Computed values

## TaRh2Al (P4/mmm), -3% [110] uniaxial strain
BEEF-vdW results
computed energy band gap: 0.0 eV

## BeMg3Se2Te2 (Pmm2)
TASK results
computed direct band gap: 3.680 eV

## Zn3SSeTe (Imm2), +3% [010] uniaxial strain
HSE06@PBE results
computed energy band gap: 1.9 eV

## copper aluminium ditelluride (I-42d)
GLLB-SC results
CBM effective mass: 0.13 m_0

## zinc metasilicate (R3c)
BLYP+D3(BJ) results
E_f: -2.2 eV atom⁻¹
expt.: ZnSiO3 (orthorhombic, Pbca): formation enthalpy = -2.554 eV/atom

## MnNi5Ag6 (Immm)
SevenNet-0 (machine-learned potential) results
lowest ω_opt(Γ) (< 0 if imaginary): 50.27 cm⁻¹

## ZrIrCuIn (F-43m)
vdW-DF-C09 results
stiffness matrix element C44: 78.42 GPa
VRH Poisson's ratio: 0.380
polycrystalline P-wave velocity: 4.518 km/s
polycrystalline shear wave velocity: 1.988 km/s
Debye temperature from elastic constants: 261.1 K

## Nb6FeSb2 (P-62m)
PBEsol results
remark: without LO-TO splitting
highest-frequency Γ mode without LO–TO splitting: 256 cm⁻¹

## La5N4As (Immm)
r²SCAN results
D(E) averaged from about 0.2 eV below to about 0.2 eV above E_F: 0.061 states/eV per atom

## Pb3CdSe4 (I4/mmm)
r²SCAN results
remark: doubtful: two programs disagree under PBEsol
extinction coefficient at 589 nm: 1.526

## NbCu6Al5 (Cmmm)
r²SCAN+rVV10+SOC results
D(E) averaged from about 0.4 eV below to about 0.4 eV above E_F: 0.359 states/eV per atom

## 6H-Ba4Ta2O9 (P63/m), +2.4% [1-100] uniaxial strain
PBEsol results
strain energy: 2.869 meV/atom
stress along the uniaxial loading direction (positive for tension): 2.202 GPa

## Pb2HfSe4 (I4/mmm)
PET-MAD-S 1.6 (machine-learned potential) results
volume per atom: 29 Å³/atom

## cubic perovskite potassium metatantalate, (110)-plane biaxial strain: +1%, cell clamped out of plane
HSEsol results
computed direct band gap: 3.976 eV
expt.: unstrained KTaO3 (Pm-3m): smallest direct gap = 4.15 eV (295 K, spectroscopic ellipsometry)

## Ga4BAs3Sb2 (Cm)
MACE-MPA-0 (machine-learned potential) results
E_f: -0.1 eV atom⁻¹

## zincblende beryllium monosulfide, under biaxial strain of -1% in the (001) plane
RS-DDH results
computed energy band gap: 4.2 eV
expt.: unstrained BeS (F-43m): band gap = 5.5 eV

## Hf2VW3 (P4/mmm)
MACE-MPA-0 (machine-learned potential) results
bulk modulus B_0: 193 GPa

## BaSbTe2F (P21/c), on the lattice of BaSbSe2F
r²SCAN+D3(BJ)-ATM results
D(E) averaged from about 0.4 eV below to about 0.4 eV above E_F: 0.230 states/eV per atom

## NiCuSn (Imma), at p = 4.5 GPa
HSE06 results
volume per atom: 14 Å³/atom

## CaAgAsS4 (C2)
SCAN results
remark: doubtful: it includes the strain energy of another functional's geometry
energy difference ΔE with respect to the I-4 arrangement having 100% dissimilar-atom pairs: -31.71 meV/atom

## In2CaGe (Fm-3m)
HSEsol results
D(E) averaged from about 0.2 eV below to about 0.2 eV above E_F: 0.288 states/eV per atom
avg. Fermi velocity v_F: 11.06 10⁵ m/s

## CrIr2Co (Pmmn)
PET-OMat-S (machine-learned potential) results
volume per atom: 13 Å³/atom

## Cu2HgAl2S5 (Cc)
r²SCAN results
remark: doubtful: it includes the strain energy of another functional's geometry
energy difference ΔE with respect to the Cm arrangement having 68% dissimilar-atom pairs: 30.99 meV/atom

## YO3 (Cmcm)
r²SCAN results
ρ: 4.979 g cm⁻³
avg. NN distance r_NN: 1.757 Å
unit cell dimension a: 3.883 Å
unit-cell parameter b: 11.59 Å
lattice constant c: 4.058 Å
⟨d⟩ from the Y site to its 4 NNs: 2.264 Å

## Ta3W3Cr2 (Immm)
PBEsol results
E_f: 0.0 eV atom⁻¹

## Ti2TaNbCo12 (P4/mmm)
r²SCAN results
volume per atom: 11 Å³/atom

## CaAuIn (Pnma)
rMS-RPBEl results
computed energy band gap: 0.0 eV

## Hf3CrAl2C2 (P3m1)
r²SCAN results
remark: doubtful: a missing or small moment may come from starting with too little spin, or none
ρ: 9.153 g cm⁻³
avg. NN distance r_NN: 2.340 Å
unit cell dimension a: 3.182 Å
lattice constant c: 13.77 Å
⟨d⟩ from the Hf site to its 3 NNs: 2.232 Å

## Ni2S3 (R-3)
PBEsol results
bulk modulus B_0: 91 GPa

## inverse Heusler Fe2CoGe, under biaxial strain of +2% in the (110) plane
MACE-MPA-0 (machine-learned potential) results
volume per atom: 12 Å³/atom

## ordered NbWS3.5Se0.5 (P3m1), [1-100]–[0001] shear strain: +5.4%
rev-vdW-DF2 results
D(E) averaged from about 0.4 eV below to about 0.4 eV above E_F: 0.382 states/eV per atom
strain energy: 1.676 meV/atom
shear stress component: 0.313 GPa

## MgTiFe4 (F-43m), +1% [111] uniaxial strain
SCAN+rVV10 results
remark: doubtful
D(E) averaged from about 0.2 eV below to about 0.2 eV above E_F: 0.758 states/eV per atom
spin polarization near the Fermi level: -25.08 %
maximum local spin moment: 2.036 Bohr magnetons